First-principles data

With DFT (r2SCAN), we obtain for Al at the In position (site 3 of 3) in Sc3In5 (space group Cmmm) (1-in-20 replacement) a substitution energy of 0.21 eV.
With DFT (PBEsol), we obtain for ScAuSn (space group P-62m) a volume of 20.6 Å³/atom. In experiments on ScAuSn (F-43m), the volume is 22.04 Å³/atom (diffraction).
Calculations on MoRh2 (space group P2_1/m) with BEEF-vdW yield a density of states within about 0.4 eV of the Fermi level of 0.813 states/eV per atom.
With r2SCAN+SOC, we obtain for a neutral As antisite on the N site in ordered In1.5Ga0.5NAs (space group Cmm2) (32-atom cell, μi = μi(pure element)) (remark: doubtful: it includes the strain energy of another functional's geometry) a formation energy of -1.08 eV.